At the PBE+D3 level, a free-standing 2D crystal of tin monoxide (biaxial strain ε∥ = +0.8%) shows a lowest optical phonon frequency at Γ (imaginary shown as negative) of 88.89 cm-1. At the DFT (LDA) level, ordered Sn0.4Si0.6 [C2/m, #12] (under +1.2% shear between [001] and [010]) shows an elastic strain energy of 0.605 meV/atom and a shearing stress of 0.667 GPa. According to hybrid DFT (HSE06), a free-standing 2D crystal of Bi3 Sb1 Te6 has a computed minimum direct energy gap of 1.550 eV. According to DFT-PBE, tantalum pentoxide [Cmmm, #65] (-1.6% [001] uniaxial strain) has a computed minimum direct energy gap of 2.836 eV. Measurements on unstrained Ta2O5 (Amm2) find a band gap of 4.0 eV (powder, diffuse reflectance). According to DFT (r2SCAN), TiW [Cmmm] (+3% uniaxial strain along [010]) (remark: doubtful) has an elastic strain energy of 9.392 meV/atom. According to DFT-PBEsol, intermetallic Ru5Co3Al8 [Pmmm, #47] (under +3.38% shear between [010] and [001]) has a mean distance to the closest neighbouring atom of 2.491 Å, a d_min(Ru–first shell) of 2.516 Å and a distance from Ru to its farthest first-shell neighbor of 2.962 Å. At the r²SCAN+D3(BJ)-ATM level, w-BN [P63mc] (+1.6% biaxial strain in the (10-10) plane, other dimensions held) shows an εs of 7. As measured, unstrained BN (phase not stated) has a static permittivity of 7.1. According to PBE+D3(BJ), Al5P2As2Sb [R3m] has a computed minimum direct energy gap of 0.621 eV. At the DFT-PBE level, intermetallic ZrCuPb2 [P4/nmm, #129] shows a density of electronic states g(E) within roughly 0.2 eV on either side of the Fermi level of 0.526 states/eV per atom. According to DFT-PBEsol, S5 Se1 Zn6 [P3m1, #156] ((0001) biaxial strain, ε = -1.5%) has an orientationally averaged effective hole mass (harmonic average) of 0.397 m_0, an elastic strain energy of 4.701 meV/atom and an average of the two in-plane principal stresses (tension taken as positive) of -2.408 GPa. At the DFT (r2SCAN) level, intermetallic Nb3W2Mo2 [Fmm2, #42] ((001) biaxial strain, ε = +1.5%) shows a volume per atom of 17 A^3/atom. At the PET-MAD-S 1.6 (machine-learned potential) level, Nb6BiSb [Pm-3] shows a Hill shear modulus of 81.52 GPa, a Hill Young's modulus EH of 206.7 GPa, an elastic constant C11 of 280.0 GPa, an elastic constant C12 of 82.26 GPa, an elastic constant C44 of 71.64 GPa and a Poisson's ratio (Voigt–Reuss–Hill average) of 0.268. According to DFT-PBE, Re1 S2 Sn1 Te2 [P-6m2, #187] has a density of electronic states g(E) within roughly 0.2 eV on either side of the Fermi level of 0.540 states/eV per atom and a maximum local spin moment of 0.001 Bohr magnetons. At the DFT (r2SCAN) level, the tantalum tungsten carbide TaW3C2 [P63/mmc, #194] (under an applied pressure of 12 GPa) shows a computed band-gap energy of 0.0 eV. According to PET-OMat-S (machine-learned potential), PbCdS2 [R3m] has an E_f of -0.5 eV per atom. At the DFT-PBE level, intermetallic NbVZn6 [P4/mmm, #123] ((001) plane strained biaxially by +3%, remaining dimensions unchanged) shows a mean distance to the closest neighbouring atom of 2.762 Å, a d_min(V–first shell) of 2.743 Å and a distance from V to its farthest first-shell neighbor of 2.829 Å. At the DFT (LDA) level, TiSnS4 [Imma] (+2% uniaxial strain along [100], other dimensions held) shows a computed band-gap energy of 0.0 eV. At the PBE+D3(BJ) level, the hafnium vanadium sulfide HfVS4 [C2/m, #12] (alternating spin-up and spin-down (001) planes) shows a net spin moment of 0.0 μB per atom. According to DFT (r2SCAN), ordered Zr0.75Ti0.25Zn2 [R3m, #160] (+2.25% uniaxial deformation along [0001], cell otherwise fixed) has a mean distance to the closest neighbouring atom of 2.724 Å, a d_min(Zr–first shell) of 3.002 Å and a distance from Zr to its farthest first-shell neighbor of 3.261 Å. According to vdW-DF-C09, HfZrN2 [P-6m2] (+0.75% biaxial strain in the (10-10) plane) has a density of electronic states g(E) within roughly 0.2 eV on either side of the Fermi level of 0.270 states/eV per atom, an elastic strain energy of 2.403 meV/atom and an average of the two in-plane principal stresses (tension taken as positive) of 4.197 GPa. At the DFT (r2SCAN) level, SnGeSiS6 [Cc] (-3% biaxial strain in the (001) plane) shows an a-axis length of 12.50 Å, a length of lattice vector b of 12.52 Å, a length of lattice vector c of 5.964 Å, a D_calc of 3.200 g/cc, a mean distance to the closest neighbouring atom of 2.191 Å and a d_min(Sn–first shell) of 2.393 Å. According to DFT-PBE, Al5 N1 P4 [Imm2, #44] has a distance from N to its farthest first-shell neighbor of 2.116 Å. At the GW (G0W0@PBE) level, B1 Br1 N2 Sr2 [R-3m, #166] shows a computed minimum direct energy gap of 4.460 eV. At the BLYP level, intermetallic Pt3Ag [Pm-3m, #221] shows a computed band-gap energy of 0.0 eV. At the DFT-PBEsol level, the cobalt nickel silicide Co3NiSi4 [R3, #146] (-3% [1-100] uniaxial strain) shows a computed band-gap energy of 0.0 eV. According to MACE-MPA-0+D3(BJ) (machine-learned potential), zirconium silicate [I-4m2, #119] has a lowest optical phonon frequency at Γ (imaginary shown as negative) of 115.5 cm-1. At the LAK level, intermetallic ScCd2 [Fd-3m, #227] (remark: doubtful: it includes the strain energy of another functional's geometry) shows an E_f of -0.1 eV per atom. At the GLLB-SC level, Zn3S2Se [P3m1] shows a computed minimum direct energy gap of 2.584 eV. According to DFT-PBEsol, ordered NaCl0.5Br0.5 [R-3m, #166] (lattice parameters set to Ag2ClBr values) has a Hill shear modulus of 17.33 GPa, a Hill Young's modulus EH of 45.03 GPa, an elastic constant C11 of 59.63 GPa, an elastic constant C12 of 22.45 GPa and an elastic constant C13 of 30.47 GPa. At the PW91 level, intermetallic CoAuIn2Al2 [R-3m, #166] shows a density of electronic states g(E) within roughly 0.2 eV on either side of the Fermi level of 0.517 states/eV per atom. At the DFT-PBEsol level, intermetallic Mo6CoPt [Pm-3, #200] shows a net spin moment of 0.2 μB per atom. At the PET-MAD-S 1.6 (machine-learned potential) level, ordered In0.5Ga0.5Sb [P3m1, #156] shows a Hill shear modulus of 24.47 GPa, a Hill Young's modulus EH of 62.00 GPa, an elastic constant C11 of 78.74 GPa, an elastic constant C12 of 30.03 GPa, an elastic constant C13 of 21.66 GPa and an elastic constant C33 of 95.35 GPa.